First-principles data

Calculations on Ga$_{2}$AlBSb$_{4}$ (space group P$\bar{4}$2m) with SCAN+rVV10 (remark: doubtful: it includes the strain energy of another functional's geometry) yield a formation energy from the elements of 0.1 eV atom⁻¹. Experiment gives V3Pd (Pm-3n) a volume of 13.96 Å³/atom (diffraction). Calculations on A15 V3Pd (space group Pm-3n) with r2SCAN yield an average volume per atom of 14 Å³ per atom. Calculations on ZnZrRuRh (space group F$\bar{4}$3m) with LDA yield a formation energy from the elements of -0.5 eV atom⁻¹. With SOGGA, we obtain for CoPt$_{3}$Si$_{8}$ (space group Cmmm) a near-Fermi-level density of states (DOS, window half-width ≈ 0.4 eV) of 0.178 states/eV per atom. With r2SCAN, we obtain for BaMgZn$_{2}$Ga$_{2}$ (space group P$\bar{3}$m1) a near-Fermi-level density of states (DOS, window half-width ≈ 0.2 eV) of 0.420 states/eV per atom, an isotropically averaged Drude plasma energy of 4.639 eV, a bare in-plane plasma frequency ω$_{p}$,ab of 4.947 eV, a bare c-axis plasma frequency ω$_{p}$,c of 3.950 eV, a ⟨ρλ⟩ (orientational average) of 15.64 10⁻¹⁶ Ω m² and a bulk resistivity × MFP, basal plane of 14.24 10⁻¹⁶ Ω m². With r2SCAN, we obtain for InAl3P2As2 (space group P-4m2) (+1% uniaxial strain along [110]) a calculated lowest direct bandgap of 1.628 eV. Calculations on LaRh$_{3}$Ga$_{2}$ (space group P6/mmm) with PET-OMAD-S (machine-learned potential) yield a formation energy from the elements of -0.8 eV atom⁻¹. With r2SCAN, we obtain for Ta$_{4}$Nb$_{4}$MnFe (space group Cmmm) (+2.4% uniaxial strain along [010]) (remark: doubtful) a strain energy of 7.173 meV per atom.